Formula; Space group; System; Functional; Remark; Result; expt.
Sr3As2; No. 71; -; sX-LDA; -; "calculated smallest direct gap 0.469 eV; hole mass (harmonic mean over directions) 0.730 m_e"; -
(100)-oriented Mg2Cd3Te5 surface; No. 5; 10.2 Å thick; HSE; -; calculated smallest direct gap 1.942 eV; Cd0.6Mg0.4Te (alloy, F-43m): band gap = 2.35 eV (film, 5 K)
(010)-oriented LaY3S6 surface; No. 11; 6.0 Å thick; HSE; -; calculated smallest direct gap 3.072 eV; -
SrTiF6; -; (110) film, about 9 Å thick (on the ordered crystal's own axes), with Cl for the outermost F; HSE; -; calculated smallest direct gap 1.821 eV; -
(110)-oriented CdZnO2 surface; No. 36; 9.1 Å thick; HSE; doubtful: the cells may differ in a second way, such as a distortion that only some of them made, so their differences needn't come from the stated change; calculated smallest direct gap 1.813 eV; -
(100)-oriented Hf2NiSi2 surface; No. 127; 6.1 Å thick; HISS; doubtful: the gap is so narrow that the bands may be crossed or inverted; calculated smallest direct gap 0.309 eV; -
(001)-oriented RaAg2SnSe4 surface; No. 23; 8.5 Å thick; HSE; -; calculated smallest direct gap 1.988 eV; -
BaHfSe3; No. 63; -; HISS+SOC; -; "calculated smallest direct gap 1.387 eV; hole mass (harmonic mean over directions) 0.678 m_e"; -
In3Ga5Se4S4; No. 6; isolated sheet, 2-layer stack; HSE06+D3(BJ); -; "calculated smallest direct gap 2.275 eV; hole mass (harmonic mean over directions) 5.780 m_e"; -
(010)-oriented Bi3TeSe3 surface; No. 11; 8.1 Å thick; HISS; -; calculated smallest direct gap 1.224 eV; -
GeSiO4; No. 65; -; evGW0@r2SCAN; -; calculated smallest direct gap 6.427 eV; -
(11-20)-oriented HfTeH2 surface; No. 160; 10.6 Å thick; sX-LDA; -; calculated smallest direct gap 1.266 eV; -